First-principles data

At the PBEsol level, Fe3Mn2PdNi6 (Pmm2) (remark: doubtful) shows a mean atomic volume of 11.1 A^3/atom.
According to rev-vdW-DF2, CuPbOS (P4/nmm) has a mean atomic volume of 20.7 A^3/atom.
At the MACE-MPA-0 (machine-learned potential) level, NbCu3 (Fm-3m) shows a mean atomic volume of 13.6 A^3/atom.
Experimentally, KSrCO3F (P-6m2) has a volume of 16.07 Å³/atom (293 K, diffraction). According to PBEsol, KSrCO3F (P-6m2) has a mean atomic volume of 15.9 A^3/atom.
According to r2SCAN, TiMoCN (R3m) has a mean atomic volume of 10.0 A^3/atom.
According to PBEsol, CaRhO6Br (P312) (+2.4% equibiaxial strain in (0001)) has a mean atomic volume of 12.8 A^3/atom.
According to SevenNet-l3i5 (machine-learned potential), Fe4IrIn5 (P4/mmm) (remark: doubtful: it relaxed to a cell whose proportions differ from the given one's by over 8%) has a mean atomic volume of 16.2 A^3/atom.
Measurements on KBe2BO3F2 (R32) find a volume of 11.78 Å³/atom (diffraction). According to PBEsol, KBe2BO3F2 (R32) has a mean atomic volume of 11.8 A^3/atom.
According to PBEsol, Cu5Si (C2/m) has a mean atomic volume of 11.4 A^3/atom.
At the r2SCAN level, Zr6PtSe2 (P-62m) shows a mean atomic volume of 20.2 A^3/atom.
At the PET-MAD-S 1.6 (machine-learned potential) level, Cd6TiO8 (Fm-3m) (under an applied pressure of 2 GPa) shows a mean atomic volume of 13.1 A^3/atom.
At the PET-MAD-S 1.6 (machine-learned potential) level, Hf3NbC2Si2 (P-3m1) (P-3m1 ordering, 17% unlike pairs) shows a mean atomic volume of 15.0 A^3/atom.
At the MACE-MPA-0 (machine-learned potential) level, Ca4Ti3O10 (I4/mmm) shows a mean atomic volume of 12.2 A^3/atom.
Measurements on AuSn (P63/mmc) find a volume of 22.35 Å³/atom (diffraction). At the LAK level, delta-AuSn (P63/mmc) shows a mean atomic volume of 24.9 A^3/atom.
At the PBEsol level, La3POS2 (C2/m) shows a mean atomic volume of 26.2 A^3/atom.
According to r2SCAN, La4BiTe3 (Cmmm) has a mean atomic volume of 34.9 A^3/atom.